Calculated properties

We ran GGA-PBEsol on Ga (Cmce) (remark: doubtful) and found that its b lattice parameter is 7.632 Å. Experiment gives it a = 4.511, b = 7.645, c = 4.517 Å (diffraction, on the paper's own axes). We ran GGA-PBEsol on PdSeS (P2_1/c) (remark: doubtful) and found that its b lattice parameter is 7.604 Å and its lattice constant c is 5.589 Å. When LiAgCu (Imma) is calculated with GGA-PBE (remark: doubtful), the b lattice parameter is 5.546 Å. When TaNbO5 (Pm) is calculated with LDA (remark: doubtful), the b lattice parameter is 3.835 Å and the mean nearest-neighbour (NN) spacing is 1.913 Å. When Se5S (P1) (-2% uniaxial strain along [001]) is calculated with r²SCAN+D3(BJ), the b lattice parameter is 6.529 Å, the lattice constant c is 6.428 Å, the ρ_calc is 4.438 g/cm3, the mean nearest-neighbour (NN) spacing is 2.302 Å, the shortest S nearest-neighbour distance is 2.228 Å and the longest center-to-vertex distance in the S coordination polyhedron is 2.232 Å. We ran GGA-PBE on Pb2HfTiO6 (Amm2) (remark: doubtful) and found that its b lattice parameter is 8.059 Å and its average Hf-site bond length (5 nearest neighbors) is 2.063 Å. We ran PBE+D3(BJ) on ScTaCl8 (P2) (remark: doubtful) and found that its b lattice parameter is 7.294 Å and its lattice constant c is 6.245 Å. When a sheet of CuC2N2S2 is calculated with LDA, the b lattice parameter is 5.409 Å, the mean nearest-neighbour (NN) spacing is 1.397 Å and the separation of the outermost nuclei along the surface normal is 3.256 Å. We ran rVV10 on BN (Fmm2) (remark: doubtful) and found that its b lattice parameter is 6.642 Å. We ran GGA-PBE on α-NaOH (Cmcm) (-1.5% uniaxial strain along [010]) (remark: doubtful) and found that its b lattice parameter is 11.30 Å. As measured, NaOH (Cmcm) has b = 11.378 Å (294 K, X-ray diffraction, on the paper's own axes). When LuYTa2O8 (C2) is calculated with GGA-PBE (remark: doubtful), the b lattice parameter is 11.02 Å and the average Lu-site bond length (8 nearest neighbors) is 2.351 Å. When MgHg3S4 (Amm2) is calculated with GGA-PBE (remark: doubtful), the b lattice parameter is 8.360 Å, the lattice constant c is 11.79 Å and the average Hg-site bond length (4 nearest neighbors) is 2.584 Å. When GeBi2S2Te2 (Cm) (at 4 GPa) is calculated with r²SCAN, the b lattice parameter is 5.788 Å, the lattice constant c is 11.73 Å, the ρ_calc is 6.871 g/cm3 and the mean nearest-neighbour (NN) spacing is 2.635 Å. When HfSiO4 (C2) is calculated with GGA-PBEsol (remark: doubtful), the b lattice parameter is 5.338 Å, the lattice constant c is 9.792 Å and the cell angle beta (conventional cell) is 91.81 degrees. We ran rev-vdW-DF2 on MoO3 (Cmcm) (-2.4% biaxial strain in the (010) plane) (remark: doubtful) and found that its b lattice parameter is 15.04 Å. When MgCl2 (Ibam) is calculated with PBE+D3(BJ) (remark: doubtful), the b lattice parameter is 7.674 Å. We ran rev-vdW-DF2 on SnZnS2 (Pm) and found that its b lattice parameter is 3.903 Å, its lattice constant c is 5.993 Å, its ρ_calc is 4.157 g/cm3, its mean nearest-neighbour (NN) spacing is 2.382 Å, its cell angle beta (conventional cell) is 102.5 degrees and its shortest S nearest-neighbour distance is 2.287 Å. When beta-SnF2 is calculated with GGA-PBEsol, the b lattice parameter is 5.231 Å, the lattice constant c is 8.189 Å, the ρ_calc is 5.061 g/cm3, the mean nearest-neighbour (NN) spacing is 2.126 Å and the minimum distance from Sn to any other atom is 2.121 Å. Measurements on it find a = 4.989, b = 5.139, c = 8.478 Å (powder, diffraction, on the paper's own axes). Measurements on SnF2 (monoclinic, C2/c) find a density of 4.87 g/cm³ (293 K). When BiVSe4 (P2_1/m) (started as P21) is calculated with GGA-PBEsol (remark: doubtful), the b lattice parameter is 9.899 Å. When HgSCl (P21/m) is calculated with PBE+D3(BJ), the b lattice parameter is 4.777 Å, the lattice constant c is 6.616 Å, the ρ_calc is 5.902 g/cm3, the mean nearest-neighbour (NN) spacing is 2.369 Å and the cell angle beta (conventional cell) is 91.89 degrees. We ran GGA-PBEsol on HfGeSi4O12 (C2) (at 6 GPa) and found that its b lattice parameter is 4.635 Å, its lattice constant c is 10.85 Å, its ρ_calc is 4.379 g/cm3, its mean nearest-neighbour (NN) spacing is 1.653 Å, its shortest O nearest-neighbour distance is 1.616 Å and its dilatation ΔV/V is -17.02 %. When Sr2Sn2As3Cl3 (Cm) is calculated with rev-vdW-DF2 (remark: doubtful), the b lattice parameter is 4.277 Å, the lattice constant c is 8.996 Å, the mean nearest-neighbour (NN) spacing is 2.829 Å, the shortest Sr nearest-neighbour distance is 2.827 Å and the longest center-to-vertex distance in the Sr coordination polyhedron is 3.299 Å. We ran GGA-PBEsol on TlGaTi2S6 (Pmm2) (+1.6% biaxial strain in the (001) plane) (remark: doubtful) and found that its b lattice parameter is 9.567 Å, its lattice constant c is 4.877 Å, its ρ_calc is 4.116 g/cm3, its mean nearest-neighbour (NN) spacing is 2.338 Å, its shortest Ti nearest-neighbour distance is 2.135 Å and its longest center-to-vertex distance in the Ti coordination polyhedron is 2.593 Å. We ran PBE+D3(BJ) on AlB3N4 (Pmm2) (remark: doubtful) and found that its b lattice parameter is 6.383 Å. When Mn4GaAlC4 (C2/m) is calculated with GGA-PBE (remark: not the ground state; doubtful), the b lattice parameter is 5.474 Å. When WAg (Cmmm) (at 2.5 GPa) is calculated with GGA-PBEsol, the b lattice parameter is 4.345 Å, the lattice constant c is 4.804 Å, the ρ_calc is 15.24 g/cm3, the mean nearest-neighbour (NN) spacing is 2.653 Å, the shortest W nearest-neighbour distance is 2.653 Å and the dilatation ΔV/V is -1.257 %. We ran GGA-PBE on TiSiO4 (Fmmm) (at 6 GPa) and found that its b lattice parameter is 12.99 Å, its ρ_calc is 1.894 g/cm3 and its mean nearest-neighbour (NN) spacing is 1.667 Å. We ran GGA-PBEsol on LiCuB2C2 (Imm2) (remark: doubtful) and found that its b lattice parameter is 14.76 Å. When LiCuAg6O4 (C2) (-2% biaxial strain in the (010) plane) is calculated with GGA-PBE (remark: doubtful: the cells may differ in a second way, such as a distortion that only some of them made, so their differences needn't come from the stated change), the b lattice parameter is 10.12 Å, the ρ_calc is 7.329 g/cm3, the mean nearest-neighbour (NN) spacing is 2.079 Å, the shortest O nearest-neighbour distance is 1.985 Å, the longest center-to-vertex distance in the O coordination polyhedron is 2.240 Å and the (010) out-of-plane strain is 3.725 %. When CsRbCl8 (Pc) (+1.5% biaxial strain in the (100) plane) is calculated with GGA-PBE, the b lattice parameter is 7.687 Å, the ρ_calc is 2.422 g/cm3, the mean nearest-neighbour (NN) spacing is 2.488 Å and the (100) out-of-plane strain is -2.078 %. We ran GGA-PBEsol on an ultrathin sheet of NbOI2 and found that its b lattice parameter is 7.465 Å and its separation of the outermost nuclei along the surface normal is 4.558 Å. We ran GGA-PBEsol on Sr3Ir2O7 (C2/m) (remark: doubtful) and found that its b lattice parameter is 5.634 Å.